DFT results

formula	space group	system	measured	method	remark	result
Y$_{2}$NiSi$_{3}$	P6/mmm	-	-	GGA-PBE	-	magnetic moment 0.00 μB/atom
ordered In$_{0.5}$Ga$_{0.25}$Al$_{0.25}$N	Pm	-1% [001] uniaxial strain	-	PET-MAD-S 1.6 (machine-learned potential)	-	E$_{strained}$ − E$_{unstrained}$ 0.834 meV/atom; uniaxial stress (tension positive) -2.076 GPa
GeSi3	P3m1	+2.4% biaxial strain in the (0001) plane	Si0.75Ge0.25 (diamond-type random alloy, Fd-3m): highest zone-centre phonon = 502 cm⁻¹ (film, 300 K, Raman scattering)	GGA-PBE	without LO-TO splitting	highest phonon wavenumber at q = 0 (without LO–TO splitting) 463 cm^-1
TaSbO$_{5}$	Pmmm	-	-	GGA-PBEsol	doubtful	calculated electronic band gap 0.70 eV